DFT results

TaW6Ti (space group P4/mmm) | r²SCAN | ΔE_f: -0.07 eV per atom
Zn3P2O8 (space group P-1), -2.25% uniaxial strain along [010] | GGA-PBEsol | electron band mass: 0.42 m_e
trigonal Cu2PdTe6 (space group P-31m), +1% biaxial strain in the (0001) plane | r²SCAN | volume: 24.3 Å³/atom
In3TeSeS2 (space group P-1), P-1 order with 60% unlike pairs | r²SCAN | density of states within about 0.4 eV of the Fermi energy: 0.207 states/eV per atom | E − E(P-1 order, 80% unlike pairs): 0.927 meV per atom
Pd6Si (space group P4/mmm), at 2 GPa | r²SCAN | volume: 14.9 Å³/atom
monoclinic Zr2HfS3Se3 (space group Cm), +0.8% biaxial strain in the (001) plane | vdW-DF-cx | computed electronic band gap: 0.70 eV
CoNiCu3Al5 (space group Cm) | GGA-PBEsol | volume: 13.1 Å³/atom
trigonal PtRh2In6 (space group P-3m1) | SOGGA11 | ΔE_f: -0.29 eV per atom
monoclinic SnNbZrS6 (space group Cm) | optB88-vdW | computed electronic band gap: 0.00 eV
orthorhombic Zn3Pt5 (space group Cmmm), -1% uniaxial strain along [001] | GGA-PBEsol | volume: 14.3 Å³/atom
orthorhombic Na3KI4 (space group Cmmm) | r²SCAN | volume: 36.3 Å³/atom
orthorhombic NiBaGe2 (space group Cmcm), on the lattice of CaNiGe2 | MACE-MPA-0 (machine-learned potential) | arithmetic mean of the Voigt and Reuss shear moduli: 51.06 GPa | VRH-averaged elastic modulus E: 135.4 GPa | Voigt-Reuss-Hill Poisson ratio ν_VRH: 0.326 | isotropic aggregate V_P: 5.124 km s⁻¹ | polycrystalline transverse sound velocity: 2.602 km s⁻¹ | Debye temperature Θ_D from the average sound velocity: 326.6 K
triclinic C4H8N2O2S (space group P-1) | HISS+SOC | computed smallest direct gap: 3.965 eV
rhombohedral Ga7PAs2Sb4 (space group R3m) | PET-OMAD-S (machine-learned potential) | elastic stiffness coefficient c44: 26.58 GPa | Voigt-Reuss-Hill Poisson ratio ν_VRH: 0.271 | H_V (empirical estimate): 4.458 GPa | isotropic aggregate V_P: 4.185 km s⁻¹ | polycrystalline transverse sound velocity: 2.346 km s⁻¹ | Debye temperature Θ_D from the average sound velocity: 263.9 K
tetragonal CdAgPS4 (space group I-4) | r²SCAN | electron band mass: 0.29 m_e
Ta2Nb3Au (space group Cmmm) | MACE-MPA-0 (machine-learned potential) | arithmetic mean of the Voigt and Reuss shear moduli: 47.37 GPa | VRH-averaged elastic modulus E: 130.6 GPa | Voigt-Reuss-Hill Poisson ratio ν_VRH: 0.379 | isotropic aggregate V_P: 4.350 km s⁻¹ | polycrystalline transverse sound velocity: 1.924 km s⁻¹ | Debye temperature Θ_D from the average sound velocity: 246.2 K
monoclinic WCuS4 (space group P2/c), at 6 GPa | HSE | density of states within about 0.4 eV of the Fermi energy: 0.369 states/eV per atom
FeCo3Pt2Ni2 (space group P-4m2), at 4 GPa | TM | density of states within about 0.2 eV of the Fermi energy: 0.729 states/eV per atom | spin polarization around the Fermi energy: -58.40 % | largest local magnetic moment (spin contribution): 2.894 μ_B
trigonal Cd2Mg2SSe3 (space group P3m1) | GGA-PBEsol | Debye temperature Θ_D from the average sound velocity: 213.0 K
tetragonal SnCdAg2Te4 (space group I-42m), +2% uniaxial strain along [001], other dimensions held | SCAN | computed electronic band gap: 0.00 eV
hexagonal Al2CaP2 (space group P6_3/mmc) | r²SCAN+D3(BJ) | ΔE_f: -0.88 eV per atom
KTlO (space group C2/m), -3.6% uniaxial strain along [010] | WC | volume: 22.9 Å³/atom [expt.: unstrained KTlO (C2/m): volume 23.41 Å³/atom (diffraction)]
GaAl7As8 (space group Pmm2) | r²SCAN | calculated density: 3.896 g/cm3 | mean nearest-neighbour (NN) spacing: 2.457 angstrom | unit-cell parameter a: 4.016 angstrom | b-axis lattice constant: 8.032 angstrom | unit-cell edge length c: 11.34 angstrom | mean bond length between the Ga site and its 4 nearest neighbours: 2.461 angstrom
YPd5Al4 (space group P4/mmm), +1.5% uniaxial strain along [100], other dimensions held | HISS | computed electronic band gap: 0.00 eV
monoclinic Al2GaIn5N4As4 (space group Pm) | PET-MAD-S 1.6 (machine-learned potential) | volume: 19.5 Å³/atom
tetragonal Hg4S3Se (space group P-4m2) | N12 | frequency of the lowest Γ-point optical mode (negative values denote imaginary frequencies): 24.66 cm⁻¹
BaMgAg2As2O8 (space group P-3) | GGA-PBEsol (remark: doubtful) | hole effective mass (harmonic mean over directions): 1.788 m_e
orthorhombic NiTaSi (space group Pnma) | GAM | ΔE_f: -1.03 eV per atom
tetragonal GaHg2NaO4 (space group I-42m) | HSE12 | volume: 15.3 Å³/atom
cubic GaCu4Zr (space group F-43m) | PET-OMat-S (machine-learned potential) | elastic stiffness coefficient c11: 124.8 GPa | elastic stiffness coefficient c12: 127.5 GPa | elastic stiffness coefficient c44: 47.86 GPa
tetragonal In2Li4YCe (space group P4/mmm) | MACE-MPA-0 (machine-learned potential) (remark: without LO-TO splitting) | ω_max(Γ): 339 cm⁻¹
monoclinic C10H6O6 (space group C2/c), at 6 GPa | r²SCAN+rVV10 | electron band mass: 1.89 m_e